Simulation summary

At the PBE level, a sheet of Sn2SSe (+3.2% uniaxial strain in its plane, at right angles to a shortest lattice vector) shows a total energy per atom referenced to zero strain of 0.966 meV per atom and a σ_2D (uniaxial, tensile positive) of 0.529 N/m.
According to r2SCAN, PdCuAuSn (space group Pmm2) (-3.6% biaxial strain in the (100) plane, other dimensions held) has a ⟨d_NN⟩ of 2.683 Å, a shortest Pd nearest-neighbour distance of 2.673 Å and a longest Pd–neighbour distance in the first coordination sphere of 2.897 Å.
At the LDA level, a sheet of WSe2 shows an E_vac − E_F of 5.15 eV.
At the PBE level, BaAg2SnS4 (space group I222) (+6.75% shear strain between [100] and [010]) shows an electron effective mass m* of 0.33 m_e.
When HgTe (zinc blende, F-43m) is measured, the highest zone-centre phonon is 116 cm⁻¹ (film, 1.5 K, resonant Raman scattering). According to PET-MAD-S 1.6+D3(BJ) (machine-learned potential), wurtzite HgTe (space group P63mc) ((11-20)-plane biaxial strain: +0.75%) (remark: without LO-TO splitting) has a top zone-centre optical mode of 141 1/cm.
In experiments on PbTiO3 (tetragonal perovskite, P4mm) at ambient pressure, the Poisson's ratio is 0.2. In experiments on PbTiO3 (P4mm) at ambient pressure, the Debye temperature is 337 K (polycrystal, calorimetric, specific heat). At the PBE level, PbTiO3 (space group Pm-3m) (at 5 GPa) shows a polycrystalline Poisson's ratio ν (Hill average) of 0.280, a v_L (polycrystal) of 6.317 km/s, a transverse wave speed c_T in a polycrystalline solid of 3.493 km/s and a Debye temperature from elastic wave velocities of 502.7 K.
According to MACE-MPA-0 (machine-learned potential), MoAg6 (space group Fm-3m) (ε = -1.5% along [111], all other strain components zero) has a total energy per atom referenced to zero strain of 2.013 meV per atom and a uniaxial stress (tension positive) of -2.244 GPa.
At the r2SCAN level, ordered Si0.5Ge0.5 (space group P-6m2) (-1.5% biaxial strain in (10-10), no Poisson relaxation) shows a ⟨d_NN⟩ of 2.354 Å, a shortest Si nearest-neighbour distance of 2.337 Å and a longest Si–neighbour distance in the first coordination sphere of 2.381 Å.